According to r2SCAN meta-GGA, CaF2-type Ga2Pt has an intrinsic resistivity at 300 K of 11 μΩ·cm. When Ga2Pt (Fm-3m) is measured, the resistivity is 19.05 μΩ cm (single crystal, 293 K, four-probe).
According to PET-OMAD-S (machine-learned potential), BeCdSSe in P3m1 has a K_0 of 62 GPa.
According to r2SCAN meta-GGA, ZnBeS2 in P3m1 (+3% uniaxial deformation along [0001]) has a hole eff. mass (directional harmonic avg.) of 0.557 m_e.
At the r2SCAN meta-GGA level, B11 AgZr in P4/nmm shows a basal-plane ρλ of 11.99 10⁻¹⁶ Ω m² and a (ρλ)_c of 16.63 10⁻¹⁶ Ω m².